compound, symmetry, system, observed, theory, result
CrHfPt6, P4/mmm, -, -, PET-OMat-S (machine-learned potential), bulk modulus B0 217 GPa
LaOsSbO6, P312, -, -, optPBE-vdW, formation enthalpy -2.04 eV per atom
Co2B3, P6_3/mmc, -, -, HSE03, N(E) within ~0.2 eV of EF 0.374 states/eV per atom; elastic tensor component C11 293.8 GPa; elastic tensor component C12 293.4 GPa; elastic tensor component C13 215.8 GPa; elastic tensor component C33 643.6 GPa; elastic tensor component C44 207.1 GPa
Mg3Cd3S4Se2, P3m1, biaxially strained by +3% in the (0001) plane, -, PET-OMat-S (machine-learned potential), cell volume per atom 26.7 Å^3/atom
FeGa3, P42/mnm, -, volume 16.12 Å³/atom (diffraction), MACE-MPA-0+D3(BJ) (machine-learned potential), cell volume per atom 15.2 Å^3/atom
Sr6AgPt, R-3, -, -, v2-sregTM, N(E) within ~0.4 eV of EF 0.805 states/eV per atom
Ag2ZnSiS4, I-4, -, -, DFT (PBEsol), hole conductivity effective mass (directional harmonic mean) 0.916 m0
Pb3Sc2Cr2As2O5, I4/mmm, -, -, r2SCAN meta-GGA, N(E) within ~0.4 eV of EF 0.266 states/eV per atom; largest single-site spin moment (m_max) 3.278 μ_B